Simulation summary

Q: What does PBEsol give for AlB2N2P (Imm2, #44)?
A: The longest Al–neighbour distance in the first coordination sphere is 1.861 Å.

Task: estimate the GFN1-xTB (tight binding) result for NaCl-type CuCl.
Answer: transverse sound velocity vt of the polycrystalline aggregate 2.273 km s⁻¹ and θD from elastic constants 298.0 K
Experimentally, CuCl (F-43m) has a Debye temperature of 180 K (from elastic constants, from measured elastic constants with the piezoelectric term). Experimentally, CuCl (zincblende, F-43m) has a transverse speed of sound of 1.456 km/s (Hill average from single-crystal stiffnesses, ultrasonic pulse).

Q: What does CHGNet 0.3.0 (machine-learned potential) give for ordered Ga0.25Al0.75As (Amm2, #38) (+1.5% uniaxial strain along [100])?
A: The average volume per atom is 23.6 A^3/atom.

Q: What does HSE06 give for Sn2CO6 (C222)?
A: The calculated band gap Eg is 3.27 eV.

Task: estimate the GW (G0W0@LDA) result for cubic BaZrO3 (+1.6% biaxial strain in the (110) plane, other dimensions held).
Answer: calculated band gap Eg 4.56 eV
When unstrained BaZrO3 (Pm-3m) is measured, the band gap is 4.97 eV (powder, 295 K, diffuse reflectance).

Q: What does PBEsol give for GaAlO3 (Cm, #8) (-2% uniaxial strain along [001])?
A: The average volume per atom is 9.9 A^3/atom.

Q: What does PBE give for ordered Hf0.25Ti0.75Si (Pmmm, #47) (-1% biaxial strain in the (001) plane)?
A: The average volume per atom is 15.2 A^3/atom.

Q: What does GW (G0W0@PBE) give for ZnSe (-1.5% biaxial strain in the (110) plane)?
A: The calculated band gap Eg is 2.38 eV.
When unstrained ZnSe (F-43m) is measured, the band gap is 2.8 eV (0 K).

Q: What does SevenNet-0+D3(BJ) (machine-learned potential) give for MgCdZn2O4 (P3m1) (+2.25% uniaxial strain along [11-20])?
A: The strain energy is 1.790 meV/atom and the longitudinal stress in uniaxial tension (+) or compression (−) is 1.931 GPa.

Task: estimate the r2SCAN result for Si3C (P2_1/m, #11).
Answer: average volume per atom 15.4 A^3/atom

Q: What does PBE0@PBE give for WSSe (R3m, #160)?
A: The calculated band gap Eg is 1.90 eV.
Measurements on WSSe (R3m) find an optical gap of 1.84 eV (film, 1 layer, photoluminescence band centre).

Task: estimate the PBE+D3(BJ) result for CuPt-ordered In0.5Ga0.5As.
Answer: average volume per atom 25.7 A^3/atom